Calculated properties

Q: What does DFT-r2SCAN give for Be4 N4 Zr1 (#125)?
A: The density is 4.11 g/cm³, the energy above competing phases is 170 meV/atom and the cohesive energy is 5.65 eV/atom.

Task: estimate the vdW-DF3-opt2 result for Nb4CH3S8 (#160).
Answer: exfoliation energy 14.0 meV/Å²

Task: estimate the r2SCAN+rVV10 result for In1 Nb2 S4 Sn1 (#164).
Answer: formation energy -0.98 eV/atom

Task: estimate the DFT-r2SCAN result for the (111) surface plane of Al3 Th1 (#221).
Answer: surface energy 1.09 J/m2

Task: estimate the DFT-r2SCAN result for MgTiCu (P4/nmm).
Answer: computed band gap 0.00 eV

Task: estimate the DFT-r2SCAN result for Ge4 Li10 O20 Si1 Sr5 (#82).
Answer: formation energy -2.52 eV/atom

Measurements on Cr1 In1 O3 (Pnma) find an ordered moment of 2.5 μB (for Cr, at 1.5 K, by neutron diffraction, on a polycrystal).
Q: What does r2SCAN+U give for Cr1 In1 O3 (#62)?
A: The largest atomic moment is 2.41 μB, the magnetisation is 0.00 T and the lead of parallel spins over the best other order is -17 meV per magnetic atom.

Q: What does DFT-r2SCAN give for In2 Pb4 Sr1 (#2)?
A: The formation energy is -0.21 eV/atom.

Q: What does DFT-r2SCAN give for Al1 Au1 Se4 Zn2 (#166)?
A: The formation energy is -0.71 eV/atom.

Task: estimate the DFT-r2SCAN result for Mo2 O11 V2 (#9).
Answer: formation energy -2.24 eV/atom

Q: What does band alignment in G0W0 (on r2SCAN's bands) give for the (001) surface plane of O16 Re1 V1 W2 Zr2 (#2)?
A: The ionisation energy by G0W0 is 9.72 eV and the electron affinity by G0W0 at the most stable face is 7.29 eV.

Task: estimate the RPBE result for the (010) surface plane of Fe1 Mn5 N2 (#65).
Answer: adsorption energy of H by RPBE -0.26 eV, adsorption energy of N by RPBE -0.76 eV and adsorption energy of H less that of N by RPBE 0.49 eV

Task: estimate the HSE06+D3 result for β-GeSe2 (#14).
Answer: net magnetic moment 0.00 μB/atom

Task: estimate the r2SCAN+rVV10 result for the (130) surface of Sr5GeTe3 (Cmcm).
Answer: ionization energy 2.97 eV

Task: estimate the DFT-r2SCAN result for Ge7 Hf6 Pt7 Sc1 (#146).
Answer: bulk modulus 157 GPa

Task: estimate the DFT-r2SCAN result for S2 Se1 Zn3 (#44).
Answer: computed band gap 2.31 eV